Na2PtS2 (Immm), uniaxially strained by +0.8% along [010]
functional: optPBE-vdW
average volume per atom: 20.4 Å³/atom

C4HClN2S2 (P21/c), at 1.5 GPa
functional: rVV10
average volume per atom: 14.6 Å³/atom
experiment: C4HClN2S2 (P21/c) at ambient pressure: volume = 16.40 Å³/atom (100 K, diffraction)

hcp Ru (P63/mmc), -0.8% biaxial strain in the (0001) plane
functional: MS-PBEl
average volume per atom: 13.3 Å³/atom
experiment: unstrained Ru (P63/mmc): volume = 13.57 Å³/atom (diffraction)

C2H6Cl5SeTa (Cmc21)
functional: r2SCAN+D3(BJ)
average volume per atom: 17.2 Å³/atom